First-principles data

compound  symmetry  case  experiment  theory  remark  average volume per atom [A^3/atom]
Ti3GeO8  C222  -  -  PBEsol  -  11.2
GaIn4P2As3  No. 119  -  -  AM05  -  26.0
H5NCl2  No. 44  at 2 gigapascals  -  HSE06+D3  -  12.5
MgHg3S2Te2  No. 160  -  -  HISS  -  29.5
ordered Sn0.6Si0.2Ge0.2  No. 160  -  -  PET-OMAD-S (machine-learned potential)  -  29.0
BaB2ZrO6  No. 148  -  BaB2ZrO6 (R3c): volume = 13.07 Å³/atom (diffraction)  r2SCANh  -  13.1
KCsLiVTe4  No. 82  -  -  LDA  -  35.1
In2GaAs2Sb  No. 1  -  -  CAM-B3LYP  -  28.3
intermetallic TiPd2Zn  No. 123  -  -  vdW-DF-cx  -  14.7
Sr2Ga2Si2PN5  No. 1  -  -  r2SCAN+SOC  -  14.2
SrRhSi  P4/nmm  -  -  PET-OMat-S (machine-learned potential)  -  24.5
GeSi10C  No. 156  -  -  PBEsol  -  18.6
RbNbO3 (rubidium niobium oxide)  No. 160  -  RbNbO3 (P-1): volume = 17.27 Å³/atom (diffraction)  r²SCAN  -  13.7
Rh4Ni  I4/m  at 2.5 GPa  -  MACE-MPA-0 (machine-learned potential)  -  13.5
Rh2CuGe (rhodium copper germanide)  No. 225  -  -  TM  -  13.0
MgNiO2 (magnesium nickel oxide)  No. 141  biaxial ε_∥ = -1%, (001) plane  -  HSE06  not the ground state  9.1
ordered Hg0.5Zn0.5Se  No. 160  -  -  AM05  -  25.9
HfNbCu2Si4 (hafnium niobium copper silicide)  No. 99  -  -  PBEsol  -  14.3
Li3ClI2  Imm2  -1.5% biaxial strain in the (001) plane  -  r²SCAN  -  28.1
Y2Ag2ZnHgGa4  C222  -  -  PET-OMat-S (machine-learned potential)  -  20.1
HfSc3Ga4Sb4 (hafnium scandium gallium antimonide)  No. 107  -  -  r²SCAN  -  21.9
intermetallic MoAl2  No. 65  -  -  r²SCAN  -  15.0
Al5As3O3  Pmm2  -  -  SCAN  -  19.1
ScSbSe  No. 129  uniaxially strained by +4.5% along [001]  -  HISS+SOC  -  24.8
intermetallic Ni3Pd  No. 139  -  -  vdW-DF-C09  -  11.6
Au2ZnSnSeTe3  No. 8  -  -  HSE06  -  30.2
ordered Cs0.75Rb1.25Te  No. 6  -  -  PBEsol  -  47.2
NbTi2  Fd-3m  -  -  LDA  doubtful  16.3
Pb2MgSnSe4 (lead magnesium tin selenide)  No. 10  -  -  r²SCAN  -  26.7
Rb4TeSe  P4/mmm  -  -  SevenNet-0 (machine-learned potential)  -  48.8
intermetallic ZrAl2  No. 191  -  -  SevenNet-0 (machine-learned potential)  -  18.2
Cu2In  Fd-3m  -  -  r²SCAN  -  14.6